crystal & symmetry & system & expt. & functional & mean atomic volume [Å³/atom] \\
\hline
FeNi2 & Pmma, no. 51 & - & - & r2SCAN meta-GGA & 11.0 \\
Pd9S & I4/mmm, no. 139 & non-spin-polarized & - & r2SCAN+rVV10 & 15.4 \\
LuAg6ScSb4S12 & R3, no. 146 & - & - & r2SCAN+rVV10 & 25.3 \\
Fe3(BO3)2 & Pnnm, no. 58 & - & - & r2SCAN+U & 9.9 \\
Cs3NaCd4Te6 & F222, no. 22 & - & - & r2SCAN+rVV10 & 38.0 \\
Sr3N8 & P4/mmm, no. 123 & - & - & r2SCAN+rVV10 & 16.4 \\
barium titanium oxide & C222_1, no. 20 & - & BaTiO3 (R3m): volume 12.83 Å³/atom (diffraction) & r2SCAN meta-GGA & 13.7 \\
MgAu2HfO4 & P2/c & - & - & r2SCAN meta-GGA & 13.5 \\